DFT results

LiCuO (lithium copper oxide) (#139)
functional: HSEsol
volume: 11.1 Å^3/atom
measured: volume = 11.50 Å³/atom (diffraction)

CsGaC9SbTe (Cm)
functional: r2SCAN+rVV10
volume: 19.0 Å^3/atom

CoRh2 intermetallic (#189)
functional: r²SCAN
volume: 13.1 Å^3/atom

Cs2MgZnAs2 (cesium magnesium zinc arsenide) (#115)
functional: r2SCAN+rVV10
volume: 28.7 Å^3/atom

Mn2IrAg (P4/mmm)
functional: revTPSS
volume: 14.2 Å^3/atom

SrTe2O7 (#13)
functional: r²SCAN
volume: 13.7 Å^3/atom

Y6Ti17O43 (yttrium titanium oxide) (#216)
functional: r²SCAN
volume: 12.6 Å^3/atom

CuCrO4 (copper chromium oxide) (#11)
functional: r2SCAN+U+rVV10
volume: 11.7 Å^3/atom

Li7Ag2As3 (Cc)
functional: r²SCAN
volume: 15.0 Å^3/atom

Mg2InO5B ludwigite
functional: r2SCAN+rVV10
volume: 10.2 Å^3/atom

Zn2TiO4 (zinc titanium oxide) (#122)
functional: r2SCAN+rVV10
volume: 12.4 Å^3/atom
measured: Zn2TiO4 (P4322): volume = 10.81 Å³/atom (diffraction)

Sr7BeMn16F48 (strontium beryllium manganese fluoride) (#157)
functional: HSE
volume: 15.4 Å^3/atom

SrO (P63/mmc)
functional: r²SCAN
volume: 20.3 Å^3/atom
measured: SrO (Fm-3m): volume = 17.01 Å³/atom (diffraction)

SrB2Se4 (#14)
functional: r²SCAN
volume: 22.4 Å^3/atom

BiPtSe (bismuth platinum selenide) (#198)
functional: r²SCAN
volume: 22.9 Å^3/atom

LuZrCo2Si2 (lutetium zirconium cobalt silicide) (#11)
functional: GGA-PBEsol
volume: 14.8 Å^3/atom

La4MgAl2O10 (lanthanum magnesium aluminum oxide) (#139), nonmagnetic calculation
functional: r²SCAN
volume: 12.1 Å^3/atom

Mg11PtW12O48 (C2)
functional: r2SCANh
volume: 10.9 Å^3/atom

CsNaPdTe2 (cesium sodium palladium telluride) (#44)
functional: r2SCAN+rVV10
volume: 34.3 Å^3/atom

Li2AgI3 (C2/m)
functional: r2SCAN+rVV10
volume: 27.2 Å^3/atom

IrPt6CuSi4 (iridium platinum copper silicide) (#111)
functional: r²SCAN
volume: 15.1 Å^3/atom

Cu2Ni3O2(TeO3)2 (R-3m)
functional: r2SCAN+U
volume: 14.6 Å^3/atom

HfZn7PO4N5 (#9)
functional: r²SCAN
volume: 11.8 Å^3/atom

Bi2Ge2S5 (#164)
functional: vdW-DF3-opt2
volume: 23.2 Å^3/atom

Sc3Nb2InB8Sb (P3m1)
functional: r²SCAN
volume: 12.3 Å^3/atom

Cd8K16OTe15 (#2)
functional: r2SCAN+rVV10
volume: 36.2 Å^3/atom

Ti2V2SnC3 (titanium vanadium tin carbide) (#194)
functional: r²SCAN
volume: 11.8 Å^3/atom

LiAl2TaO6 (lithium aluminum tantalum oxide) (#146)
functional: r²SCAN
volume: 9.5 Å^3/atom

Ta2WN5 (tantalum tungsten nitride) (#12)
functional: r²SCAN
volume: 12.5 Å^3/atom

TcNb7Ta7RhO40 (#8)
functional: r2SCANh
volume: 17.7 Å^3/atom

InFe15GdSi15O48 (#1)
functional: r2SCAN+U
volume: 11.2 Å^3/atom

RbHf5Zr2N8 (rubidium hafnium zirconium nitride) (#187)
functional: r²SCAN
volume: 12.7 Å^3/atom